First-principles data

compound & symmetry & case & theory & remark & result & expt. \\
\hline
Cs2HgSnTe4 & I-42m & (100) surface, 4.5 Å film & LDA & doubtful: it includes the strain energy of another functional's geometry & surface formation energy 0.3 J/m² & - \\
TiVCrMn & P4mm & W substituting for Mn, 1 in 8 & r2SCAN+rVV10 & - & substitution energy 0.8 eV & - \\
tetragonal KNa2CrO4 & I-42m & (100) surface plane, 5.7 Å film & HSE06 & doubtful: it includes the strain energy of another functional's geometry & surface formation energy 0.4 J/m² & - \\
LiCaGaN2 & P21/c & (010) surface, 3.4 Å film & r2SCAN+D4 & - & valence band maximum below the vacuum level 4.1 eV & - \\
MoIr & P4/mmm & (101) surface, 8.9 Å film & MACE-MPA-0 (machine-learned potential) & - & surface formation energy 2.5 J/m² & - \\
monoclinic sodium yttrium oxide & C2/c & neutral antisite Na on the Y sublattice (site 2 of 2), 32-atom cell & SOGGA & - & net spin magnetisation per cell 1.999 Bohr magnetons; largest local magnetic moment (spin contribution) 0.228 Bohr magnetons & - \\
tetragonal Mg5In4Al & P4/mmm & (110) surface plane, 8.9 Å film & GGA-PBEsol & - & surface formation energy 0.7 J/m² & - \\
tetragonal ZrIr2 & I41/amd & (001) surface plane, 12.3 Å film & r2SCAN+SOC & doubtful: it includes the strain energy of another functional's geometry & surface formation energy 2.5 J/m² & - \\
rhombohedral Fr4ZnP2 & R-3m & neutral Zn vacancy defect, 28-atom cell & r²SCAN & doubtful: differences from other cells or methods may come from unequal k-meshes, smearings or other settings & largest local magnetic moment (spin contribution) 0.750 Bohr magnetons & - \\
U2Ni2Sn & P4/mbm & - & LDA & - & average DOS within approximately ±0.2 eV of the Fermi level 1.885 states/eV per atom; spin polarization near the Fermi level 44.17 %; largest local magnetic moment (spin contribution) 0.618 Bohr magnetons & - \\
triclinic Ni4Bi2Sb2As3P & P1 & - & r²SCAN & - & heat of formation -0.1 eV per atom & - \\
hexagonal Be2Hf & P6/mmm & neutral interstitial N atom, 36-atom cell, Hf-rich & HSE06 & doubtful: it includes the strain energy of another functional's geometry & formation energy -2.1 eV & - \\
hexagonal CoSn & P63/mmc & (10-10) surface plane, 13.3 Å film & HSE06 & - & electron work function 4.1 eV & - \\
BaZrF6 & Cmme & - & r²SCAN & - & mean atomic volume 15 Å³/atom & volume = 15.02 Å³/atom (293 K, diffraction) \\
AgAuSn & F-43m & (110) surface, 9.0 Å film & rVV10 & doubtful & average DOS within approximately ±0.2 eV of the Fermi level 0.298 states/eV per atom & - \\
monoclinic Sc2GaAlN4 & C2/m & neutral antisite Al on the Sc sublattice, 32-atom cell, from the pure elements & MACE-MPA-0+D3(BJ) (machine-learned potential) & - & formation energy 1.7 eV & - \\
orthorhombic Au4Ag3 & Immm & (001) surface plane, 10.0 Å film & HSE06 & - & calculated electronic band gap 0.0 eV & - \\
rhombohedral In4SnSe8 & R3m & Br substituting for Se (next to 3 In), 1 in 16 & HSE06 & doubtful: it includes the strain energy of another functional's geometry & substitution energy -0.6 eV & - \\
Sr2Pt4CuAl3 & P-4m2 & neutral Al-on-Pt antisite (site 2 of 3), 30-atom cell, from the pure elements & r2SCAN+SOC & - & formation energy 1.7 eV & - \\
orthorhombic magnesium orthovanadate & Cmce & Co substituting for vanadium, 1 in 4 & HSE06 & - & substitution energy 8.6 eV & - \\
orthorhombic TaRh & Pmma & Ti substituting for Ta (site 1 of 2), 1 in 12 & GGA-PBEsol & - & substitution energy -0.4 eV & - \\
InGaNSb & Pmn21 & (100) surface, 9.6 Å film & r²SCAN & - & average nearest-neighbor distance 2.142 Å; slab thickness d between the centres of the outermost atoms 8.977 Å; minimum nearest-neighbour distance 1.838 Å & - \\
hexagonal NaBa3N & P63/mmc & - & GGA-PBEsol & - & mean atomic volume 41 Å³/atom & - \\
fergusonite YNbO4 & C2/c & Ni substituting for Nb, 1 in 4 & HSE06 & doubtful: it includes the strain energy of another functional's geometry & substitution energy 11.2 eV & - \\
tetragonal Ti5VAu2 & P-4m2 & neutral vanadium vacancy defect, 32-atom cell, from the pure elements & r²SCAN & - & formation energy 2.4 eV & - \\
Pt4Ni4Ga & - & (100) film, about 8 Å thick (on the ordered crystal's own axes), with Fe for the outermost Ni & r²SCAN & - & magnetization M 1.0 μB per atom & - \\
rhombohedral CdInSbS & R3m & (11-20) surface plane, 11.0 Å film & r²SCAN & - & average nearest-neighbor distance 2.594 Å; slab thickness d between the centres of the outermost atoms 9.864 Å; minimum nearest-neighbour distance 2.467 Å & - \\
rhombohedral Ca2Rh3AgO8 & R3m & neutral Ca vacancy defect (6-fold site), 56-atom cell, from the pure elements & r2SCAN+D3(BJ)-ATM & - & formation energy 7.5 eV & - \\
Heusler Co2MnGa & Fm-3m & Ni substituting for Co, 1 in 16 & PBEsol+DMFT & - & maximum long-time d-shell magnetic moment in the paramagnetic phase 3.338 Bohr magnetons; largest unscreened (instantaneous) d-shell local moment 3.539 Bohr magnetons & - \\
monoclinic Ag7AuAlGeSb & Cm & - & HSE12s & - & calculated electronic band gap 0.0 eV & - \\
CaYRhGa & Amm2 & (010) surface, 6.0 Å film & HSE12s & - & average DOS within approximately ±0.2 eV of the Fermi level 0.749 states/eV per atom & - \\
orthorhombic LiAlSnSe4 & Imma & - & r²SCAN & - & energy at which optical absorption first reaches 10 per micrometre 2.785 eV; power reflection coefficient at 589 nm 24.47 %; RI at 589 nm 2.933; absorption index k at 589 nm 0.253; RI at 193 nm 1.987; absorption index k at 193 nm 2.425 & - \\